BiRuO3 [R3c], Ge substituting for Bi, 1 in 6 by AM05 (remark: doubtful: it includes the strain energy of another functional's geometry) → substitutional energy 0.52 eV
zinc-blende SiGe [F-43m], (110) surface, 5.9 Å film, hydrogen-capped by DFT (PBE) → theoretical band gap 1.62 eV [experiment: Si0.5Ge0.5 (alloy, amorphous): optical gap 1.45 eV (film, hydrogenated a-Si,Ge:H, about 50 at.% Ge, glow discharge, Tauc plot)]
Mg2ZnSi3N6 [P31m] by PET-OMAD-S (machine-learned potential) → compression modulus 164 GPa
Pd [Fm-3m] by DFT (PBEsol) → V/N 14.6 Å^3/atom [experiment: volume 14.71 Å³/atom (diffraction)]
TlBiS$_2$ [#166], neutral Bi on the Tl site, under +1.5% of biaxial strain in the (0001) plane, 28-atom cell by DFT (PBE) → mean outward NN displacement Δr around the defect -0.253 Å, max. displacement of host atoms 0.266 Å
Zn2SiO4 [Pbam], (010) surface, 9.4 Å film by r2SCAN+D3(BJ) → surface energy σ 1.40 J/m2
WN [#194], Bi substitutional on W (site 1 of 2), 25% Bi by r2SCAN+rVV10 → D(E) averaged from about 0.4 eV below to about 0.4 eV above E$_F$ 0.339 states/eV per atom
RuIr [#187], neutral Ir on the Ru site, 36-atom cell by DFT (PBE) → D(E) averaged from about 0.4 eV below to about 0.4 eV above E$_F$ 0.929 states/eV per atom
HfCr$_2$ [#194], (10-10) surface plane, 4.3 Å film by MACE-MPA-0 (machine-learned potential) → surface energy σ 2.26 J/m2
Cs$_3$Rb$_3$Cl$_3$IBr$_2$ [#35], (010) surface plane, 8.7 Å film by DFT (r2SCAN) → ionization potential (IP) 5.36 eV
FePt [#166] by DFT (PBEsol) → cell length a 2.690 Å, lattice parameter c 12.95 Å, ρ 15.40 g/cc, average nearest-neighbor distance ⟨d$_{NN}$⟩ 2.659 Å, closest atom–atom distance 2.659 Å [experiment: FePt (tetraferroplatinum, P4/mmm): density 15.07 g/cm³]
WC-type NbN by DFT (PBE) → compression modulus 313 GPa [experiment: NbN (hexagonal epsilon-NbN, P63/mmc): bulk modulus 360 GPa (powder, synchrotron XRD in diamond-anvil cell)]
HfZrN$_2$ [#187], (11-20) surface plane, 7.9 Å film by DFT (PBE) → D(E) averaged from about 0.2 eV below to about 0.2 eV above E$_F$ 0.537 states/eV per atom
ZrSi2-type HfSi$_2$, (001) surface plane, 3.6 Å film by vdW-DF → vacuum work function 4.13 eV [experiment: HfSi2 (Cmcm): work function 4.51 eV (298 K)]
MgCdZn$_2$S$_4$ [#160], (11-20) surface plane, 3.9 Å film by vdW-DF-cx (remark: doubtful: it includes the strain energy of another functional's geometry) → surface energy σ 0.60 J/m2
WPCl, neutral P on the Cl site in a sheet, 36-atom cell by DFT (PBEsol) → theoretical energy gap between occupied and unoccupied states 0.000 eV
GaAl3As4 [Pm] by DFT (r2SCAN) → mean bond length at the As site for 4-fold coordination 2.457 Å
Cu$_2$WP$_2$Cl$_2$, Ta substitutional on W in a sheet, 1 in 4 by DFT (PBE) → net spin magnetisation per cell 1 μ_B, max. atomic spin moment m$_s$ 0.352 μ_B
Ta2W2S5Se3 [Cm], neutral Se vacancy (site 3 of 3), 24-atom cell, from the pure elements by optB88-vdW (remark: doubtful: it includes the strain energy of another functional's geometry) → defect formation energy 2.29 eV
HfTiS$_4$ [#7] by MACE-MPA-0 (machine-learned potential) (remark: without LO-TO splitting) → highest phonon wavenumber at q = 0 (without LO–TO splitting) 327 cm-1
chalcopyrite AgAlSe2 [I-42d] by HSE03 → theoretical band gap 2.05 eV [experiment: band gap 2.55 eV (chalcopyrite)]
MnVO$_4$ [#65], neutral Mn on the vanadium site, 24-atom cell, from the pure elements by DFT (LDA) (remark: doubtful: it includes the strain energy of another functional's geometry) → defect formation energy 2.74 eV
FeCoNi [#10] by SevenNet-l3i5 (machine-learned potential) → isotropic shear modulus μ (Hill approximation) 67.49 GPa, Young's modulus (Voigt–Reuss–Hill average) 177.3 GPa [experiment: FeCoNi (alloy, Fm-3m): Young's modulus 174 GPa (isotropic average from single-crystal sound velocities); FeCoNi (Fm-3m): shear modulus 60 GPa (polycrystal)]
Al$_2$PSb [#156] by DFT (PBE) → elastic stiffness constant C$_{44}$ 28.10 GPa
rhombohedral Al$_4$C$_3$, (11-20) surface plane, 8.4 Å film by PET-MAD-S 1.6 (machine-learned potential) → surface energy σ 2.01 J/m2
TlGaSeTe [#164] by r2SCAN+rVV10 → D(E) averaged from about 0.2 eV below to about 0.2 eV above E$_F$ 0.098 states/eV per atom
α-SnO [P4/nmm], sheet, 4 layers by PBE+D3(BJ) → ionization potential (IP) 4.22 eV [experiment: SnO (P4/nmm): ionisation energy 4.65 eV (film, p-type, measured in air, photoelectron spectroscopy in air)]
ZnSe, (110) surface plane, 8.1 Å film by DFT (PBE) → surface energy σ 0.31 J/m2 [experiment: surface energy 0.6 J/m² ((110) face, fracture energy, fracture experiments)]
B2NAs [P-4m2], S substituting for As, 1 in 8 by DFT (PBE) → substitutional energy -0.10 eV
Ga$_3$AlN$_3$P [#8], (010) surface plane, 6.7 Å film by DFT (r2SCAN) → surface energy σ 0.92 J/m2
Re$_3$Co [#194] by DFT (LDA) → V/N 13.1 Å^3/atom
xenotime YPO$_4$, neutral Y vacancy, 36-atom cell by DFT (r2SCAN) → mean outward NN displacement Δr around the defect 0.080 Å, max. displacement of host atoms 0.106 Å